DFT results

Sr3GeO in Pnma, +1.5% biaxial strain in the (001) plane by PBEsol → volume 26 Å³/atom; vs lab value: unstrained Sr3GeO (Pnma): volume = 25.73 Å³/atom (diffraction)
YGaO3 in Pm-3m by BEEF-vdW (remark: without LO-TO splitting) → highest zone-center phonon frequency 714 cm-1
LiAlTi2O6 in Pmm2 by PBEsol (remark: doubtful) → mean electron effective mass 2.96 m_e
Cd2ZnS2Te in P3m1 by PET-OMat-S (machine-learned potential) (remark: without LO-TO splitting) → highest zone-center phonon frequency 283 cm-1